Simulation summary

[DD-r2SCANH] CaIrO3-type MgGeO3, Nb-on-Mg substitution (Nb_{Mg}), 1 in every 6 substituted (remark: doubtful: the moment doesn't fit the electron count, so bands are partly filled on this k-mesh): calculated largest energy gap near the Fermi level = 3.179 eV, calculated energy gap between occupied and unoccupied states = 0.000 eV, net magnetic moment of the simulation cell (spin only) = 1.498 μB, largest atomic spin magnetic moment = 1.483 μB [measured: undoped MgGeO3 (Pbca): optical gap 5.68 eV (polycrystal, 295 K, diffuse reflectance)]
[HSE06] Ca3WO6 [R-3]: calculated largest energy gap near the Fermi level = 4.897 eV, calculated energy gap between occupied and unoccupied states = 4.897 eV [measured: Ca3WO6 (P21/c): band gap 3.6 eV (powder, diffuse reflectance)]
[r²SCAN] Ag2Ba2Se3 [P-1], Pb-on-Ag substitution (Pb_{Ag}) (site 2 of 2), 1 in every 8 substituted: calculated largest energy gap near the Fermi level = 0.982 eV, calculated energy gap between occupied and unoccupied states = 0.492 eV
[HSE06] Ca2MgSbBi [Cmc21], neutral Mg vacancy (V_{Mg}), 30 atoms/cell: calculated largest energy gap near the Fermi level = 0.633 eV, calculated energy gap between occupied and unoccupied states = 0.000 eV
[optB88-vdW] HgK2GeSe4 [I-42m], S-on-Se substitution (S_{Se}), 1 in every 16 substituted: calculated largest energy gap near the Fermi level = 1.663 eV, calculated energy gap between occupied and unoccupied states = 1.663 eV
[DD-r2SCANH] Sn3Br2I4 [P-3m1]: calculated largest energy gap near the Fermi level = 2.709 eV, calculated energy gap between occupied and unoccupied states = 2.709 eV
[HSE06+D3(BJ)] ZrSn4S4Se6 [P3m1], neutral S vacancy (site 3 of 4), 45-atom cell: calculated largest energy gap near the Fermi level = 1.202 eV, calculated energy gap between occupied and unoccupied states = 1.202 eV
[WC] AuAgCl4, Pb-on-Ag substitution (Pb_{Ag}) in a sheet, 1 in every 6 substituted: calculated largest energy gap near the Fermi level = 0.767 eV, calculated energy gap between occupied and unoccupied states = 0.000 eV
[SCAN] AlGa7P4As4 [R3m]: calculated largest energy gap near the Fermi level = 1.447 eV, calculated energy gap between occupied and unoccupied states = 1.447 eV
[HSE06] Ca3N2 [R-3c], Zn substituting for Ca, 1 in 18: calculated largest energy gap near the Fermi level = 1.757 eV, calculated energy gap between occupied and unoccupied states = 1.757 eV [measured: undoped Ca3N2 (α, anti-bixbyite, Ia-3): band gap 1.55 eV]
[HSE06] PdMg2O4 [Imma], Li-on-Mg substitution (Li_{Mg}) (6-fold site), 1 in every 16 substituted: calculated largest energy gap near the Fermi level = 1.813 eV, calculated energy gap between occupied and unoccupied states = 0.179 eV, net magnetic moment of the simulation cell (spin only) = 1 μB, largest atomic spin magnetic moment = 0.194 μB
[HSE06] Ga3Al4As7 [R3]: calculated largest energy gap near the Fermi level = 2.109 eV, calculated energy gap between occupied and unoccupied states = 2.109 eV
[r²SCAN] shortite Ca2Na2C3O9, B-on-C substitution (B_{C}) (site 1 of 2), 1 in every 6 substituted: calculated largest energy gap near the Fermi level = 5.116 eV, calculated energy gap between occupied and unoccupied states = 0.238 eV [measured: undoped Ca2Na2C3O9 (Amm2): optical gap 6.05 eV (powder, UV cutoff edge in diffuse reflectance)]
[DD-r2SCANH] Cs2SeCl6 [Fm-3m], neutral interstitial Cs (Cs_{i}), 36 atoms/cell (remark: doubtful): calculated largest energy gap near the Fermi level = 3.091 eV
[mBEEF] TiCrAgS4 [I212121]: calculated largest energy gap near the Fermi level = 0.215 eV, calculated energy gap between occupied and unoccupied states = 0.215 eV
[r2SCAN+D3(BJ)] AlB4P3As2 [R3m]: calculated largest energy gap near the Fermi level = 0.440 eV, calculated energy gap between occupied and unoccupied states = 0.440 eV